Simulation summary

Crystal, Symmetry, System, Method, Calculated direct band gap [eV], measured
sodium niobate, R3m, "biaxially strained by +2.4% in the (0001) plane, cell otherwise fixed", PBEsol, 3.439, "unstrained NaNbO3 (Pbcm): smallest direct gap = 4.45 eV (295 K, spectroscopic ellipsometry)"